Computed values

CGeMn2 in P63/mmc
functional: r²SCAN+rVV10
calculated density: 7.27 g cm⁻³
ΔE vs. competing phases: 57 meV per atom
atomisation energy per atom: 4.79 eV per atom
total density of states (TDOS) at E_F: 0.10 per eV per atom

Bi8CrGa15P8 in C2
functional: HSE
calculated band gap E_g: 0.00 eV

Cr2FeTe4 in C2/m
functional: r²SCAN
volume per atom: 24.4 Å³ per atom

GaAl3P4 in P-43m, Ni on Ga's site
functional: the study of a defect (r²SCAN, along one configuration coordinate)
full width at half-maximum (FWHM) of the defect-related PL band at room temperature: 0.26 eV
defect Huang-Rhys factor S: 5.0

O4Sn3 in P21/c
functional: r²SCAN+rVV10
remark: without LO-TO splitting
highest phonon wavenumber at q = 0 (without LO–TO splitting): 722 1/cm
experimental value: O4Sn3 (monoclinic, P21/c): highest zone-centre phonon = 700 cm⁻¹ (film, 295 K, Raman)

CaO4Ru in P-1, (110)-oriented surface
functional: r²SCAN
surface formation energy: 0.56 J/m2

Cd2S3Zn in Imm2
functional: G₀W₀@r²SCAN
calculated G₀W₀ gap: 2.62 eV

thortveitite-type Cd2As2O7 in C2/m, carriers: holes
functional: HSE06 with spin-orbit coupling where it matters, at 300 K
HSE06 hole DOS mass: 2.58 m₀

BaLaAuS3 in Cmcm
functional: r²SCAN+rVV10, without spin-orbit coupling, over all directions
electron band mass: 1.07 m₀

ordered ZnGe0.9375Si0.0625As0.5P1.5 in P1, (11-2)-oriented surface
functional: r²SCAN
surface formation energy: 0.89 J/m2

pyrochlore Ca2Ir2O7, (111)-oriented surface
functional: RPBE
E_ads of OH (RPBE): 0.14 eV
E_ads of OOH (RPBE): 3.23 eV
RPBE adsorption energy difference (OH minus OOH): -3.093 eV

Ge4Sc5 in Cmce, (100)-oriented surface
functional: r²SCAN
work function Φ: 4.90 eV